Calculations on tantalum dioxyfluoride (space group P4/mmm) with PBEsol yield an a-axis lattice constant of 3.863 angstrom, a lattice constant c of 4.062 angstrom, a density ρ of 6.354 g/cm³, an average nearest-neighbor distance of 1.956 angstrom and an average distance from Ta to its 6 nearest neighbors of 1.965 angstrom.

Calculations on TaWCN (space group Pmm2) with PET-OMAD-S (machine-learned potential) yield a formation enthalpy of -0.8 eV/atom.

Calculations on Mn2NiCuSb2 (space group P-4m2) with PBEsol yield a net magnetic moment μ of 1.4 μB per atom.

Calculations on an ultrathin sheet of HfSTe (2L, θ = 180°, Te atop S) with PBE+D3(BJ) yield an a-axis lattice constant of 3.750 angstrom, an average nearest-neighbor distance of 2.653 angstrom, a distance between the outermost atomic planes of 10.09 angstrom and a center-to-center interlayer distance of 6.860 angstrom.

With GFN1-xTB (tight binding), we obtain for Al2Ga2P2AsSb (space group P-4) (2 + 2 superlattice) an incompressibility of 64 GPa.

Calculations on a sheet of PbI2 (two layers, turned 180°, I over a deeper I) with r²SCAN+D3(BJ) yield an adhesion energy between the two layers of 0.160 J/m^2.

Calculations on Al2VSbO8 (space group P3m1) ((2+2) SL) with MS2 (remark: doubtful: it includes the strain energy of another functional's geometry) yield a formation enthalpy of -2.4 eV/atom.

Measurements on WMoS4 (alloy, P63/mmc) find a band gap of 1.4 eV (photoluminescence at ambient conditions). Calculations on WMoS4 (space group P-6m2) with GW (G0W0@PBE) yield a theoretical E_gap of 1.3 eV.